Compound & Space group & Case & Method & Remark & Result & lab value \\
\hline
rhombohedral VWCN & R3m & - & r2SCAN+rVV10 & - & N(E) within ~0.4 eV of E_F 0.469 states/eV per atom & - \\
orthorhombic W3GeSi5 & Fmm2 & neutral Si vacancy (V_Si) (next to 1 Ge, 4 Si and 5 W), 27-atom supercell & DFT-PBEsol & - & N(E) within ~0.4 eV of E_F 0.335 states/eV per atom & - \\
tetragonal SrSnP (strontium tin phosphide) & P4/nmm & - & DFT-r2SCAN & doubtful: the average over energy may be far from the value at the Fermi level itself, and can even change the other way & N(E) within ~0.4 eV of E_F 0.252 states/eV per atom & - \\
monoclinic Ta2O2F3 & C2/c & - & optB88-vdW & doubtful & N(E) within ~0.4 eV of E_F 0.378 states/eV per atom & - \\
trigonal TiCoSi (titanium cobalt silicide) & P31m & - & PBE+rVV10L & - & N(E) within ~0.4 eV of E_F 0.743 states/eV per atom & - \\
tetragonal Si2CGe & P-4m2 & - & DFT-PBEsol & - & N(E) within ~0.4 eV of E_F 0.208 states/eV per atom & - \\
hexagonal Th-Bi compound Th5Bi3 & P6_3/mcm & La substituting for Th (La_Th) (8-fold site), substitution level 1/20 & DFT-r2SCAN & - & N(E) within ~0.4 eV of E_F 1.124 states/eV per atom & - \\
rhombohedral Hf-Cu-Al compound Hf2CuAl3 & R-3m & - & PW91 & - & N(E) within ~0.4 eV of E_F 0.683 states/eV per atom & - \\
hexagonal Al-Cu compound AlCu & P6_3/mmc & - & DFT-PBE & - & N(E) within ~0.4 eV of E_F 0.228 states/eV per atom & - \\
Ti2CrN3 & C2/m & - & DFT-PBE & - & N(E) within ~0.4 eV of E_F 0.396 states/eV per atom; DOS spin polarization near E_F -13.84 %; largest local magnetic moment (spin contribution) 2.181 μ_B & - \\
tetragonal Ti-Ta-Al compound TiTaAl6 & P4/mmm & Pb substituting for Al (Pb_Al) (next to 8 Al and 4 Ta), substitution level 1/24 & DFT-PBE & - & N(E) within ~0.4 eV of E_F 0.306 states/eV per atom & - \\
Ni3Sn2Sb2 & C2/m & Si substituting for Sb, under -1% of biaxial strain in the (001) plane (on the ordered crystal's own axes), 25% Si & LAK & - & N(E) within ~0.4 eV of E_F 0.357 states/eV per atom & - \\
rhombohedral BiRuO3 (bismuth ruthenium oxide) & R3c & neutral Ru-on-Bi antisite defect (Ru_Bi), 30-atom supercell & DFT-PBE & - & N(E) within ~0.4 eV of E_F 0.566 states/eV per atom & - \\
C49-TiSi2 & - & Ga substituting for Si (Ga_Si) (12-fold site), 5% Ga-doped & DFT (LDA) & - & N(E) within ~0.4 eV of E_F 0.274 states/eV per atom & - \\
monoclinic PbZrSe2S & Cm & - & DFT-PBE & doubtful: the average over energy may be far from the value at the Fermi level itself, and can even change the other way & N(E) within ~0.4 eV of E_F 0.279 states/eV per atom & - \\
hexagonal Mg2PtSi (magnesium platinum silicide) & P6_3/mmc & neutral Pt-on-Si antisite defect (Pt_Si), 32-atom supercell & DFT-PBEsol & - & N(E) within ~0.4 eV of E_F 0.188 states/eV per atom & - \\
tetragonal Ti-W-Rh compound TiWRh2 & P4/mmm & - & revPBE & - & N(E) within ~0.4 eV of E_F 0.904 states/eV per atom & - \\
tetragonal Ru-Al compound Ru2Al3 & I4/mmm & Pb substituting for Al (Pb_Al) (next to 9 Al and 5 Ru), substitution level 1/15 & DFT (LDA) & - & N(E) within ~0.4 eV of E_F 0.315 states/eV per atom & - \\
Hf & Cmcm & - & DFT-PBE & - & N(E) within ~0.4 eV of E_F 0.906 states/eV per atom; isotropically averaged Drude plasma energy 4.156 eV; direction-averaged ρλ 13.81 10⁻¹⁶ Ω m² & - \\
hexagonal TaSiC2 & P6_3mc & Bi substituting for Si (Bi_Si), substitution level 1/8 & r2SCAN+rVV10 & - & N(E) within ~0.4 eV of E_F 0.308 states/eV per atom & - \\
hexagonal Zr2InN (zirconium indium nitride) & P6_3/mmc & Zn substituting for In (Zn_In), substitution level 1/8 & DFT-PBEsol & - & N(E) within ~0.4 eV of E_F 0.389 states/eV per atom & - \\
tetragonal CaPd2Si2 (calcium palladium silicide) & I4/mmm & Ge substituting for Si (Ge_Si), substitution level 1/10 & WC & - & N(E) within ~0.4 eV of E_F 0.514 states/eV per atom & - \\
orthorhombic Ti-Al compound TiAl3 & Cmmm & neutral Ti vacancy (V_Ti), 36-atom supercell & rev-vdW-DF2 & - & N(E) within ~0.4 eV of E_F 0.525 states/eV per atom & - \\
hexagonal TiN (titanium nitride) & P6_3/mmc & neutral C at an interstitial site (C_i), 36-atom supercell & DFT-PBEsol & - & N(E) within ~0.4 eV of E_F 0.355 states/eV per atom & - \\
ZrVP & Pnma & - & DFT-PBE & - & N(E) within ~0.4 eV of E_F 0.500 states/eV per atom & - \\
perovskite-type ScRh3B & - & - & LAK & - & N(E) within ~0.4 eV of E_F 0.494 states/eV per atom & - \\
orthorhombic Co3NiSi8 (cobalt nickel silicide) & Cmmm & neutral Si vacancy (V_Si) (next to 2 Co and 2 Ni), 24-atom supercell & DFT-r2SCAN & - & N(E) within ~0.4 eV of E_F 0.353 states/eV per atom & - \\
monoclinic W-Mo compound W2Mo5 & C2/m & Ta substituting for Mo (Ta_Mo) (site 3 of 3), substitution level 1/20 & DFT-r2SCAN & - & N(E) within ~0.4 eV of E_F 0.508 states/eV per atom & - \\
NbMoSe2S2 & P-6m2 & Bi substituting for S, 5.56% Bi & PBE+D3(BJ) & - & N(E) within ~0.4 eV of E_F 0.420 states/eV per atom & - \\
orthorhombic MoReS2Te2 & Imm2 & - & DFT-PBE & - & N(E) within ~0.4 eV of E_F 0.408 states/eV per atom & - \\
diamond cubic Sn & - & - & DFT-PBEsol & - & N(E) within ~0.4 eV of E_F 0.089 states/eV per atom; Voigt–Reuss–Hill shear modulus 22.00 GPa; Hill-averaged Young's modulus 56.12 GPa; c11 62.23 GPa; c12 31.40 GPa; c44 27.92 GPa & C11 = 69 GPa (semiconducting form), C12 = 29.3 GPa (gray tin), C44 = 36.2 GPa (inelastic neutron scattering); Sn (body-centred tetragonal, I41/amd): Young's modulus = 55 GPa; Sn (tetragonal, I41/amd): shear modulus = 20.4 GPa (polycrystal) \\
Ta2Mo3C5 & P-6m2 & O substituting for C (site 3 of 3), 20% O & DFT-r2SCAN & - & N(E) within ~0.4 eV of E_F 0.430 states/eV per atom & - \\